With HSE06, we obtain for V2MoFe in Fm-3m, no. 225 (remark: doubtful) a mean Fermi velocity of 3.591 10⁵ m/s.
Calculations on InAl2As2Sb in Cm, no. 8 with LDA yield a calculated band gap of 0.23 eV.
With B3PW91, we obtain for wurtzite indium(III) phosphide in P6_3mc, no. 186 (uniaxially strained by +1.5% along [1-100]) a calculated band gap of 1.56 eV. When InP (P63mc) is measured, the band gap is 1.42 eV (nanostructure, 300 K, photoluminescence).
With r2SCAN, we obtain for CsNa2P in R3m, no. 160 a volume of 34.9 Å³/atom.
With DD-RSH-CAM+SOC, we obtain for Cs2KZrOH5 in I4mm, no. 107 (uniaxially strained by +1% along [100]) a calculated smallest direct gap of 5.360 eV.
With r2SCAN+SOC, we obtain for Ti2Rh4SiGe in Cmmm, no. 65 a formation energy of -0.89 eV/atom.
With r2SCAN, we obtain for SrCaZnS3 in C2/c, no. 15 a formation energy of -1.78 eV/atom.
Calculations on Ca3GeF2 in Cmcm, no. 63 (same cell size and shape as Ca3SnF2) with optB86b-vdW yield a calculated band gap of 0.66 eV.
Calculations on Cs4TeHI in I4mm, no. 107 with rev-vdW-DF2 yield a bulk modulus of 12 GPa.
With PBEsol, we obtain for In5P3AsSb in R3m, no. 160 (remark: without LO-TO splitting) a highest zone-center phonon frequency of 313 cm-1.
With optB88-vdW, we obtain for Ba2BO3Br in P321 a mean electron effective mass of 0.50 m_e.
Calculations on HfTaCu in P4/mmm, no. 123 with PET-OMat-S (machine-learned potential) yield a shear modulus (Hill average) of 50.99 GPa, a Young's modulus (Hill average) of 136.8 GPa, an elastic constant C11 of 194.8 GPa, an elastic constant C12 of 103.8 GPa, an elastic constant C13 of 127.6 GPa and an elastic constant C33 of 189.8 GPa.
Calculations on Ca6InGaO2 in Fm-3m, no. 225 with SOGGA11 yield a volume of 24.4 Å³/atom.
Calculations on Cs2Al2As2S in C2/m, no. 12 (at 6 GPa) with r2SCAN yield a lowest optical phonon at the zone centre (negative if imaginary) of 64.76 cm⁻¹.
With WC, we obtain for RbAu2PS4 in I222, no. 23 a calculated smallest direct gap of 1.394 eV.
Calculations on Ba3OS2 in P-3m1 (+1.6% uniaxial strain along [1-100]) with PBEsol yield a calculated smallest direct gap of 2.028 eV.